crystal & space group & case & method & calculated band-gap energy [eV] & experimental value \\
\hline
BaCu$_{2}$SnSe$_{4}$ (BCTSe) & Ama2 & ε$_{biax}$ = -2.4% in the (100) plane & PBE & 0.45 & unstrained BaCu2SnSe4 (Ama2): band gap = 1.72 eV (powder) \\